Computed values

## (100)-oriented orthorhombic TiPdSi2 surface (Pmn2_1), thickness t = 7.8 Å
DFT-PBE results
work function: 4.52 eV

## MoB (I41/amd), (110) surface, 6.6 Å film
DFT-PBE results
work function: 4.57 eV

## InGaBi2 (P-4m2), (001) surface, 19.0 Å film
DFT (LDA) results
remark: doubtful: the k-mesh, or the interpolation on it, may be too coarse
work function: 4.60 eV

## (100)-oriented monoclinic Ir2GeSi surface (P2_1), thickness t = 4.8 Å
DFT-PBE results
work function: 4.68 eV

## Co2NiSi6 (P-3m1), (11-20) surface, 7.5 Å film
DFT-PBE results
work function: 5.01 eV

## (101)-oriented C16 Zr2Ni surface, thickness t = 6.1 Å
DFT-PBE results
work function: 3.56 eV

## monoclinic Sn2TeSSe2 (P2/m), 2D slab, 2-layer slab
hybrid DFT (HSE06) results
work function: 5.68 eV

## FeCo2 (Cmcm), (001) surface, 8.1 Å film
DFT-PBEsol results
work function: 5.13 eV

## Ta2PdSe6, Cl substituting for Se (site 3 of 3) in a sheet, 16.7% Cl doping
optB88-vdW results
remark: doubtful
work function: 4.93 eV

## Na2MgSn (P63/mmc), (10-10) surface, 8.7 Å film
DFT-PBEsol results
work function: 3.19 eV

## (010)-oriented orthorhombic RbRu2Ge2 surface (Fddd), thickness t = 10.6 Å
DFT-PBE results
work function: 3.56 eV

## (10-10)-oriented anti-CdI2-type Ta2C surface, thickness t = 8.0 Å
DFT (r2SCAN) results
work function: 3.75 eV

## graphite (C) (P63/mmc), sheet, 3 layers
MS2 results
work function: 4.07 eV
experiment: C (graphene monolayer, P63/mmc): work function = 4.4 eV (monolayer, UPS)

## trigonal CoTe2 (P-3m1), 2D slab, 2-layer slab
vdW-DF-C09 results
work function: 4.79 eV

## (010)-oriented orthorhombic AuCuSn2 surface (Imm2), thickness t = 5.2 Å
DFT-PBEsol results
work function: 4.45 eV

## (100)-oriented tetragonal LuNi2B2C surface (I4/mmm), thickness t = 5.1 Å
DFT (r2SCAN) results
work function: 4.28 eV

## (110)-oriented CsCl-type YIr surface, thickness t = 4.8 Å
DFT-PBEsol results
work function: 3.53 eV

## LaAlGe, (110) film, about 8 Å thick, with Ga for the outermost Al
DFT-PBEsol results
work function: 3.59 eV

## tetragonal Al2SbAs (P4mm), 2D slab, 4-layer slab
PBE+D3(BJ) results
remark: doubtful
work function: 4.29 eV

## CoAl, (110) film, about 8 Å thick, with Ge for the outermost Al
DFT-PBE results
work function: 4.54 eV

## (11-20)-oriented WC-type TaN surface, thickness t = 5.9 Å
DFT-PBE results
work function: 4.38 eV
experiment: TaN (phase not stated): work function = 4.3 eV (film, approximate, gate metal)

## monoclinic TiSn2S4Se2 (C2/m), 2D slab, layer count 1
DFT (LDA) results
work function: 5.98 eV

## (100)-oriented double perovskite Sr2NiWO6 surface (I4/m), thickness t = 8.4 Å
DFT-PBE results
remark: not the ground state
work function: 5.02 eV

## FeB-type TiSi (Pnma), (001) surface, 5.0 Å film
RPBE results
work function: 3.96 eV

## (100)-oriented tetragonal WGeSi surface (I4mm), thickness t = 9.9 Å
DFT (LDA) results
work function: 5.07 eV

## Au2Ag, (0001)-oriented film, thickness ≈ 14 Å, indexed as {111} in the underlying cubic cell, Li substituted for the outermost Au
DFT-PBEsol results
work function: 3.67 eV

## InVC2 (P63mc), (10-10) surface, 14.8 Å film
optB88-vdW results
work function: 4.92 eV

## (100)-oriented tetragonal KNi2Se2 surface (I4/mmm), thickness t = 7.8 Å
DFT-PBEsol results
work function: 3.84 eV

## (001)-oriented monoclinic CoNiSi4 surface (C2/m), thickness t = 12.9 Å
DFT-PBEsol results
work function: 5.06 eV

## (100)-oriented tetragonal CaFe2PAs surface (I4mm), thickness t = 7.7 Å
DFT-PBE results
remark: doubtful
work function: 3.72 eV

## Hf6C5 (C2/m), (110) surface, 9.4 Å film
DFT (r2SCAN) results
work function: 2.92 eV

## (0001)-oriented trigonal Te surface (P3_121), thickness t = 8.0 Å
hybrid DFT (HSE06) results
work function: 5.16 eV
experiment: Te (A8, P3121): work function = 4.73 eV (thermionic)